{"formula": "hexagonal MnPdAs", "sg": "P6̄2m", "xc": "PBE", "net moment [μB per atom]": 1.29}
{"formula": "WVO4", "sg": "P-6m2", "xc": "r2SCAN", "net moment [μB per atom]": 0.14}
{"formula": "HfCrNO", "sg": "R3m", "case": "on the lattice of HfTiNO", "xc": "PBEsol", "net moment [μB per atom]": 0.25}
{"formula": "tetragonal CuNb₂MoCo₈", "sg": "P4̄m2", "case": "using the TiNb₂MoCo₈ cell parameters", "xc": "rev-vdW-DF2", "net moment [μB per atom]": 0.55}
{"formula": "FeBr₂", "case": "sheet, using the CuBr₂ cell parameters", "xc": "HSE06", "net moment [μB per atom]": 1.33}
{"formula": "cubic AlCo₂", "sg": "Fd3̄m", "xc": "PBEsol", "net moment [μB per atom]": 0.77}
{"formula": "B2 NiMn", "sg": "Pm3̄m", "case": "external pressure of 16 GPa", "xc": "r2SCAN", "net moment [μB per atom]": 2.31}
{"formula": "cubic La₂CoSnO₆", "sg": "Fm3̄m", "case": "external pressure of 10 GPa", "xc": "PBEsol+U", "net moment [μB per atom]": 0.30}
{"formula": "EuMnO2", "sg": "R-3m", "case": "+2% biaxial strain in the (0001) plane", "xc": "PBE", "remark": "not the ground state", "net moment [μB per atom]": 2.87}
{"formula": "tetragonal Sr₂FeO₃Cl", "sg": "P4/nmm", "case": "magnetic moments reversed on every other (100) plane", "xc": "HSE06", "net moment [μB per atom]": 0.00}
{"formula": "Heusler MnCo₂Sb", "sg": "Fm3̄m", "xc": "WC", "net moment [μB per atom]": 1.47}
{"formula": "orthorhombic MnCoNi₆", "sg": "Pmm2", "case": "ε = +2% along [010], all other strain components zero", "xc": "PBEsol", "net moment [μB per atom]": 1.06}
{"formula": "rhombohedral double perovskite Ba₂LaIrO₆", "case": "(0001) plane strained biaxially by +2.4%, remaining dimensions unchanged", "xc": "HSE06", "net moment [μB per atom]": 0.20}
{"formula": "CrCl₃", "case": "sheet", "xc": "PW91", "net moment [μB per atom]": 0.75}
{"formula": "NiAs-type CrSb", "case": "under uniaxial strain of +1% in the [112̄0] direction", "xc": "r2SCAN", "net moment [μB per atom]": 1.54}
{"formula": "orthorhombic Co₃Pd", "sg": "Imm2", "case": "ε = -3% along [100], all other strain components zero", "xc": "r2SCAN", "net moment [μB per atom]": 1.45}
{"formula": "Mo6Co7", "sg": "R-3m", "xc": "PBE", "net moment [μB per atom]": 0.14}
{"formula": "orthorhombic CoFe", "sg": "Cmmm", "xc": "r2SCAN", "net moment [μB per atom]": 2.29, "experiment": "CoFe (CuZn type, Pm-3m): saturation moment per atom = 2.35 μB (0 K, ordered state)"}
{"formula": "trigonal CoAg₂Al", "sg": "P3m1", "case": "FM state", "xc": "PBE", "net moment [μB per atom]": 0.29}
{"formula": "rhombohedral Na₄CrPtF₁₂", "sg": "R3̄m", "xc": "r2SCAN", "net moment [μB per atom]": 0.11}
{"formula": "orthorhombic Cu₂FeSn", "sg": "Amm2", "case": "external pressure of 4 GPa", "xc": "PBE", "net moment [μB per atom]": 0.55}
{"formula": "tetragonal FeCoPdNi", "sg": "P4mm", "xc": "r2SCAN", "net moment [μB per atom]": 1.46, "experiment": "Fe0.25Co0.25Ni0.25Pd0.25 (alloy, Fm-3m): saturation moment per atom = 1.458 μB (50 K, isothermal magnetization curve)"}
{"formula": "trigonal V₃S₄Se₂", "sg": "P3̄m1", "case": "under uniaxial strain of +1.5% in the [112̄0] direction", "xc": "LDA (VWN)", "remark": "doubtful", "net moment [μB per atom]": 0.00}
{"formula": "CaFeSi₂O₆ hedenbergite", "case": "FM state", "xc": "PBE", "net moment [μB per atom]": 0.40}